Within r2SCAN+rVV10, PbI₂ [#225] is found to have a net magnetic moment of 0.00 μB per atom.
Within r2SCAN meta-GGA, MgCuGeO₄ [#74] is found to have a density of 5.23 g/cm³, an energy above competing phases of 44 meV/atom and a cohesive energy of 4.83 eV/atom.
Ba2Sc2O5 [P4/nmm] was studied in r2SCAN meta-GGA, where its volume equals 16.1 Å³ per atom.
Within r2SCAN meta-GGA, Nb3N2 [R-3c] is found to have a bulk modulus of 288 GPa.
Within DD-RSH-CAM, Na2LiAlF6 [P21/c] is found to have a calculated band gap of 15.01 eV.
Within PBE linear response, ReSrO₃ [#167] (transition: Néel) is found to have a Curie-Weiss temperature by linear response of -703 K, a magnon bandwidth by linear response of 356 meV and a magnon speed by linear response of 120.2 km/s.
CaTe₂ [#58] was studied in GGA-PBE, where its net magnetic moment equals 0.00 μB per atom.
Within GGA-PBEsol, Ni6Si2B [P-62m] is found to have a formation energy of -0.55 eV per atom.
Within r2SCAN meta-GGA, YBO₃ [#8] is found to have a calculated band gap of 5.90 eV.
K2Ir3ZnP4 [C222] (no spin) was studied in r2SCAN meta-GGA, where its density equals 6.90 g/cm³, its cohesive energy equals 4.35 eV/atom and its states at Fermi level equals 0.41 per eV per atom.
Within a fit to the RPA's screening (on r2SCAN's bands), AlCsSiS₄ [#82] is found to have an inverse range of the screening of 1.20 Å⁻¹.
Pb2SbF7 [C2/c] was studied in GGA-PBE, where its net magnetic moment equals 0.00 μB per atom.
Within r2SCAN0, hexagonal LaCl₃ is found to have a calculated band gap of 6.83 eV. Experiment gives it an optical gap of 6.53 eV (10 K, luminescence excitation spectrum).
Within r2SCAN+rVV10, TcK₂OCl₄ [#123] is found to have a net magnetic moment of 0.00 μB per atom.
Sn₃Pt₂Ce₃ [#63] was studied in r2SCAN meta-GGA, where its volume equals 25.4 Å³ per atom.
RuLi₃O₄ [#217] was studied in r2SCAN meta-GGA, where its net magnetic moment equals 0.00 μB per atom.